Calculated properties

hybrid DFT (HSE06) predicts that Cd7 Hg8 Mg1 O16 (C2/m) has a calculated E_gap of 2.12 eV.
hybrid DFT (HSE06) predicts that Se4 Sn1 Sr1 Zn1 (Ama2) has a calculated E_gap of 2.68 eV. Experimentally, Se4 Sn1 Sr1 Zn1 (orthorhombic) has a band gap of 1.82 eV.
hybrid DFT (HSE06) gives Li13P4N10Br3 (Fm-3m) a calculated E_gap of 4.78 eV.
DFT (r2SCAN) predicts that H1 Os8 P8 Ti8 (Pm) (spin polarization neglected) has a calculated E_gap of 0.00 eV.
hybrid DFT (HSE06) gives α-germanium telluride (R3m) a calculated E_gap of 0.78 eV. Experimentally, GeTe (R3m) has an optical gap of 0.5 eV.
GW (G0W0@r2SCAN) predicts that orthorhombic inverse perovskite Ca3SiO (Pnma) has a calculated E_gap of 0.84 eV. When it is measured, the band gap is 0.87 eV (powder, diffuse reflectance).
r2SCANh predicts that Mg16PoSe8S7 (I-42m) (no spin) has a calculated E_gap of 3.35 eV.
hybrid DFT (HSE06) gives Ba1 Cu1 Se3 Y1 (Cmcm) a calculated E_gap of 1.81 eV.
hybrid DFT (HSE06) gives K3 O6 Sb2 Sm1 (P-3m1) (remark: 4f levels left out) a calculated E_gap of 3.89 eV.
DFT (r2SCAN) gives Co12 P7 Sc2 (P-6) a calculated E_gap of 0.00 eV.
GW (G0W0@r2SCAN) predicts that Ga4SiO8 (C2/m) (start: r²SCAN) has a calculated E_gap of 5.65 eV.
DD-r2SCANH with spin-orbit coupling gives wolframite-type MgWO4 (P2/c) a calculated E_gap of 5.96 eV. Experimentally, it has a band gap of 4.06 eV (wolframite, monoclinic).
r2SCAN+rVV10 predicts that As1 Cd1 P1 (P41212) has a calculated E_gap of 1.35 eV.
DD-r2SCANH with spin-orbit coupling gives Ga10 Ge2 O19 (Pm) a calculated E_gap of 5.42 eV.
DFT (r2SCAN) predicts that alpha-potassium tetrabromozincate has a calculated E_gap of 4.36 eV.
hybrid DFT (HSE06) predicts that In1 Pm2 Te1 (Cmcm) (remark: 4f levels left out) has a calculated E_gap of 0.00 eV.
hybrid DFT (HSE06) predicts that O8 V2 W1 (Cm) has a calculated E_gap of 2.68 eV.
hybrid DFT (HSE06) predicts that Ag2 Bi4 Te7 (R-3m) has a calculated E_gap of 0.17 eV.
r2SCANh predicts that ordered Mg2Sn0.0625Si0.9375 (Im-3m) has a calculated E_gap of 0.71 eV.
hybrid DFT (HSE06) predicts that In1 Na3 O3 (P21/c) has a calculated E_gap of 3.12 eV.
evGW0 predicts that orthorhombic potassium thiocyanate has a calculated E_gap of 7.43 eV.
hybrid DFT (HSE06) predicts that zinc-blende gallium phosphide has a calculated E_gap of 2.28 eV. In experiments on it, the band gap is 2.25 eV (zincblende, indirect).
r2SCANh predicts that Ca7 Hg1 Nb16 O32 (Cm) has a calculated E_gap of 0.53 eV.
DFT (r2SCAN) predicts that Pt4 Ta1 (I4/m) has a calculated E_gap of 0.00 eV.
hybrid DFT (HSE06) predicts that In10 O19 Si2 (Cmc21) has a calculated E_gap of 2.52 eV.
hybrid DFT (HSE06) predicts that La2 O6 Pd1 Zn1 (P21/c) has a calculated E_gap of 3.03 eV.
r2SCAN+rVV10 predicts that Cu1 In2 Li1 Se4 (I-4) has a calculated E_gap of 0.83 eV. In experiments on Cu1 In2 Li1 Se4 (alloy, I-42d), the band gap is 1.5 eV.
hybrid DFT (HSE06) predicts that Fe4 O9 Ti2 (P-3) has a calculated E_gap of 1.11 eV.
hybrid DFT (HSE06) gives Zn3Ti2O7 (Cmc21) a calculated E_gap of 4.25 eV.
hybrid DFT (HSE06) predicts that Ca7 O40 Sn16 Zn1 (Fmm2) has a calculated E_gap of 3.24 eV.
hybrid DFT (HSE06) gives ordered Zr0.75Ti0.25O2 (P-1) a calculated E_gap of 4.82 eV.
hybrid DFT (HSE06) predicts that Ag2 Ge1 K1 Na1 S4 (F222) has a calculated E_gap of 2.54 eV.